compound	space group	system	measured	method	result
MnGa3O6	P-1	-	-	r²SCAN	ΔH_f -2.07 eV per atom
Be7C2N2	Fd-3m, No. 227	-	-	r²SCAN	volume 6.7 Å3/atom
Sn3O4F4	Pbcn, No. 60	-	-	DD-RSH-CAM with spin-orbit coupling	offset of the lowest direct gap above the band gap calculated with DD-RSH-CAM 0.00 eV
LiMg2AlS4	Pmn21	-	-	r²SCAN	D_calc 2.05 g/cc; energy above the convex hull of competing phases 11 meV/atom; atomisation energy per atom 4.12 eV per atom
Mg3BN3	P63/mmc	-	volume = 12.46 Å³/atom (diffraction)	r²SCAN	volume 12.3 Å3/atom
Co5Ni2Pt5	P-1, No. 2	-	-	r²SCAN	G 97 GPa; modulus of elasticity in tension 253 GPa
ThAl4C4	I4, No. 79	-	-	r²SCAN	magnetic moment per atom 0.00 μB/atom
GaCl3	P21/c, No. 14	-	GaCl3 (C2/m): volume = 29.31 Å³/atom (diffraction)	optB86b-vdW	volume 27.0 Å3/atom
Ru2Si3	Pca21, No. 29	-	Ru2Si3 (P-4c2): volume = 13.47 Å³/atom (diffraction)	r²SCAN	volume 13.7 Å3/atom
Sc15Ru8OsPt7Si	Cm	(11-1) surface	-	GGA-PBEsol	E_surf 2.15 J m-2
HgGaO2	C2/m, No. 12	-	-	r²SCAN	D_calc 9.26 g/cc; energy above the convex hull of competing phases 20 meV/atom; atomisation energy per atom 3.63 eV per atom
NbMo3B5	Cmcm, No. 63	-	-	r²SCAN	D_calc 8.08 g/cc; energy above the convex hull of competing phases 7 meV/atom; atomisation energy per atom 6.63 eV per atom; density of states at the Fermi level 0.30 per eV per atom
Sc2O2Se	Pnma, No. 62	-	-	r²SCAN	magnetic moment per atom 0.00 μB/atom
LiAu14Zn10In3	P63/mmc	-	-	r²SCAN	D_calc 13.12 g/cc; energy above the convex hull of competing phases 26 meV/atom; atomisation energy per atom 2.80 eV per atom; density of states at the Fermi level 0.27 per eV per atom
VGaGe	Fdd2	(111) surface	-	r²SCAN	E_surf 1.41 J m-2
(310) BaIr4Sb12 surface	Im-3, No. 204	-	-	r2SCAN+rVV10	E_surf 0.97 J m-2
Sc5Ni3	P4/ncc, No. 130	-	-	r²SCAN	energy above the convex hull of competing phases 37 meV/atom; density of states at the Fermi level 0.77 per eV per atom
ordered Mg0.2Cd0.8Te	I-4m2, No. 119	-	-	r2SCAN+rVV10	volume 34.4 Å3/atom
GeSeS	P21/c, No. 14	-	-	r2SCAN+D4	computed smallest valence-to-conduction band separation at the same k-point 2.33 eV
Cu6Au3Ge	P21/m	-	-	r²SCAN	D_calc 12.58 g/cc; energy above the convex hull of competing phases 43 meV/atom; atomisation energy per atom 3.75 eV per atom; density of states at the Fermi level 0.28 per eV per atom
Zr7Sn15TaTcO48	P1, No. 1	-	-	r²SCAN	K_0 196 GPa
FeRuGe3	P-4c2, No. 116	-	-	r²SCAN	site magnetic moment (max.) 1.55 Bohr magnetons; saturation magnetisation μ_0M_s 0.00 T; energy gain of the FM state over the most stable alternative spin configuration -68 meV per magnetic atom
(20-1) Cs4Na3CaSbTe3 surface	P21/m, No. 11	-	-	band alignment in G0W0 (on r2SCAN's bands)	quasiparticle ionisation energy (IE) from G_0W_0 3.78 eV; depth of the G0W0 conduction band minimum below the vacuum level at the most stable surface 0.78 eV
Al6C3N2	R-3m, No. 166	-	-	HSE06	ΔH_f -0.56 eV per atom
ZrSnSe	P4/nmm, No. 129	-	-	r²SCAN	volume 22.1 Å3/atom
Cd3Be12PoTe14	Imm2	-	-	r2SCAN+rVV10	ΔH_f -0.42 eV per atom
NaCa2YO4	I41/amd, No. 141	-	-	HSE06	computed energy band gap 5.48 eV
ZrGeSi	Fdd2, No. 43	-	-	r²SCAN	ΔH_f -0.52 eV per atom
takedaite (Ca3(BO3)2)	-	-	-	r²SCAN	K_0 97 GPa
(11-22) Ni2InSb surface	P-6m2, No. 187	-	-	RPBE	ΔE_H (RPBE) -0.15 eV
Zr7MoN8	Fm-3m	-	-	r²SCAN	K_0 269 GPa
SrRuO3	C2/c, No. 15	-	SrRuO3 (Pnma): volume = 12.08 Å³/atom (diffraction)	r²SCAN	volume 12.5 Å3/atom